DFT results

Crystal & Symmetry & Case & observed & Method & Remark & Result \\
\hline
2H-copper gallium oxide & - & - & CuGaO2 (R-3m): volume 11.32 Å³/atom (diffraction) & LDA & - & volume 10.5 Å³/atom \\
TiSnPb$_2$O$_6$ & Pmm2 & +2.25% shear strain between [100] and [010] & - & PET-OMat-S (machine-learned potential) & - & energy relative to the unstrained cell 1.821 meV/atom; shear stress 1.728 GPa \\
FePtNi2 & Pmm2 & - & - & PBEsol & - & magnetic moment 1.12 μB/atom \\
PbHfSr$_2$O$_6$ & I4/m & - & - & r2SCAN+rVV10 & - & computed band gap 2.86 eV \\
CdSnSe2Te & R3m & - & - & rVV10 & - & density 6.200 g/cm³; mean distance to the nearest neighbour 2.882 Å; lattice constant a 4.213 Å; lattice constant c 27.00 Å; mean distance from the Cd site to its 3 nearest neighbours 2.726 Å \\
Zn$_2$CdMgO$_4$ & P3m1 & - & - & PBEsol & doubtful: it includes the strain energy of another functional's geometry & formation energy -1.61 eV/atom \\
CuAuBr$_2$ & P$\bar{4}$m2 & - & - & PBE+D3(BJ) & doubtful: the gap is so narrow that the bands may be inverted & electron effective mass 0.13 m_e \\
SnPbCs$_2$I$_6$ & P4/mmm & - & - & PBE & without LO-TO splitting & highest zone-center phonon 109 cm-1 \\
ordered InSb$_{0.25}$P$_{0.75}$ & P$\bar{4}$3m & - & - & PBE & - & shear modulus (Hill average) 26.34 GPa; Young's modulus (Hill average) 67.54 GPa; elastic constant C11 75.43 GPa; elastic constant C12 39.81 GPa; elastic constant C44 34.23 GPa; Poisson's ratio (Hill average) 0.282 \\
ordered Zr$_{0.25}$Hf$_{0.75}$Si & Pmm2 & at 9 GPa & - & MACE-MPA-0 (machine-learned potential) & - & volume 16.7 Å³/atom \\
In$_2$RuLi & Fm$\bar{3}$m & - & volume 16.69 Å³/atom (diffraction) & PET-MAD-S 1.6 (machine-learned potential) & - & volume 16.9 Å³/atom \\
SbPbPO$_6$ & P312 & - & - & MACE-MPA-0 (machine-learned potential) & - & elastic constant C44 38.18 GPa; Poisson's ratio (Hill average) 0.292; longitudinal speed of sound in a polycrystal 5.279 km/s; transverse speed of sound in a polycrystal 2.860 km/s; elastic Debye temperature 400.3 K \\
ferroelectric orthorhombic zirconia & - & -2% biaxial strain in the (001) plane & ZrO2 (phase not stated): band gap 5.8 eV (gate oxide) & GW (G0W0 from PBE) & - & computed band gap 5.37 eV \\
Nb2S3Se & P3m1 & -2% biaxial strain in the (0001) plane & - & PBE+D3(BJ) & - & volume 18.7 Å³/atom \\
WNbTa$_2$S$_8$ & P2/m & - & - & PET-MAD-S 1.6 (machine-learned potential) & without LO-TO splitting & highest zone-center phonon 449 cm-1 \\
TaV2MoCN3 & P3m1 & +2.4% biaxial strain in the (0001) plane, other dimensions held & - & PBE & - & mean distance to the nearest neighbour 2.152 Å; shortest distance from Mo to its first shell of neighbours 2.193 Å; longest distance from Mo to its first shell of neighbours 2.229 Å \\
InGaSeTe & R3m & -1.2% biaxial strain in the (0001) plane & - & PET-OMat-S+D3(BJ) (machine-learned potential) & - & lowest optical phonon at the zone centre (negative if imaginary) 36.48 cm⁻¹ \\
InBN$_2$ & P$\bar{4}$m2 & +0.5% uniaxial strain along [110] & - & GW (G0W0 from PBE) & - & computed band gap 1.42 eV \\
fluorite-type CoSi2 & Fm-3m & +3% uniaxial strain along [110] & unstrained CoSi2 (Fm-3m): volume 12.87 Å³/atom (diffraction) & PBE & - & volume 13.1 Å³/atom \\
Tl2ClI & Amm2 & -0.8% biaxial strain in the (001) plane & - & rev-vdW-DF2 & - & energy relative to the unstrained cell 0.701 meV/atom; mean in-plane stress, positive in tension -0.355 GPa \\
ReTiS$_3$Se & P3m1 & - & - & PBE+D3(BJ) & - & density of states within about 0.2 eV of the Fermi level 0.642 states/eV per atom \\
GaSb (gallium antimonide) & P4/mmm & - & GaSb (F-43m): formation enthalpy -41.9 kJ/mol & r2SCAN & doubtful: it includes the strain energy of another functional's geometry & formation energy 0.28 eV/atom \\
tetragonal WO3 & P4/ncc & - & a = 5.288, c = 7.863 Å (diffraction); WO3 (P21/c): density 7.16 g/cm³ (crystalline, approximate) & r2SCAN & - & density 7.111 g/cm³; lattice constant a 5.220 Å; lattice constant c 7.947 Å \\
ReNbS$_2$Se$_2$ & P$\bar{6}$m2 & +1% uniaxial strain along [1-100] & - & rev-vdW-DF2 & - & volume 19.9 Å³/atom \\